First-principles data

Q: What does SG4 give for the SrCaHgAs2 (010) surface (Cmc2_1, orthorhombic) (17.0 Å film)?
A: The ionization energy is 2.5 eV.

Task: estimate the DFT-LDA result for the MgCu2SiSe3Te (010) surface (Cm, monoclinic) (8.2 Å film) (remark: doubtful: it includes the strain energy of another functional's geometry).
Answer: E_surf 0.7 J m-2

Task: estimate the r²SCAN+D3(BJ) result for Bi3SbS2Te4 (Pm, monoclinic).
Answer: volume per atom 32 Å³ per atom

Q: What does PET-OMAD-S (machine-learned potential) give for a Ga-on-Sn substitution (Ga_Sn) in AuCu4Sn (F-43m, cubic) (1 in 4)?
A: The substitution energy E_sub is 0.0 eV.

Q: What does optPBE-vdW give for a Br-on-S substitution (Br_S) in Ni5GeS2 (I4/mmm, tetragonal) (1 in 8) (remark: doubtful: it includes the strain energy of another functional's geometry)?
A: The substitution energy E_sub is 0.5 eV.

Q: What does r2SCAN meta-GGA give for the NpBr3 (0001) surface (P6_3/m, hexagonal) (4.4 Å film)?
A: The net magnetization is 1.0 μB/atom.

Q: What does r2SCAN meta-GGA give for a neutral Te vacancy (V_Te) (site 1 of 4) in RbSc5Te8 (C2/m, monoclinic) (28-atom cell)?
A: The avg. 1NN radial relaxation around the defect (+ outward, − inward) is 0.104 Å and the largest displacement magnitude among host-lattice atoms is 0.245 Å.

Q: What does r2SCAN meta-GGA give for the WSiC2 (11-20) surface (R3m, rhombohedral) (4.6 Å film)?
A: The E_vac − E_F is 4.6 eV.

Q: What does DFT-LDA give for Zr5CoPb3 (P6_3/mcm, hexagonal)?
A: The DOS near E_F (about ±0.4 eV) is 0.905 states/eV per atom.

Task: estimate the r2SCAN meta-GGA result for a Cl-on-O substitution (Cl_O) (next to 1 Cu) in Ba2CuO3 (Immm, orthorhombic) (1 in 15).
Answer: lattice parameter a 3.792 Å, length of lattice vector b 4.265 Å, lattice parameter c 13.18 Å, d_avg (doped site to nearest atom) 2.220 Å and volume change per atom 4.428 %

Q: What does r2SCAN meta-GGA give for the SrAu2Zn2 (100) surface (I4/mmm, tetragonal) (6.3 Å film)?
A: The mean nearest-neighbour distance is 2.733 Å, the slab thickness between the outermost nuclei is 4.158 Å and the shortest interatomic contact is 2.600 Å.

Q: What does HSE12 give for the PtNiZn3 (010) surface (C2/c, monoclinic) (13.6 Å film)?
A: The DOS near E_F (about ±0.2 eV) is 0.221 states/eV per atom.

Task: estimate the r²SCAN-L result for a Sb-on-Ge substitution (Sb_Ge) in double perovskite MgLa2GeO6 (1 in 7).
Answer: total spin moment m_s of the cell 1 μB and largest on-site spin moment 0.321 μB

Task: estimate the MS-B86bl result for AgAlS2 (P3m1).
Answer: theoretical largest gap near E_F 2.162 eV and theoretical E_LUMO − E_HOMO 2.162 eV
Experiment gives AgAlS2 (I-42d) a band gap of 3.19 eV (single crystal, 300 K, thermoreflectance).

Q: What does PET-OMat-S (machine-learned potential) give for KLi2As (R-3m)?
A: The Voigt–Reuss–Hill shear modulus is 15.51 GPa, the E_VRH is 37.04 GPa, the elastic stiffness c11 is 70.20 GPa, the elastic stiffness c12 is 10.55 GPa, the elastic stiffness c13 is 1.40 GPa and the elastic stiffness c33 is 31.20 GPa.

Q: What does GGA-PBEsol give for CrNi2 (I4/mmm, tetragonal)?
A: The DOS near E_F (about ±0.4 eV) is 1.139 states/eV per atom.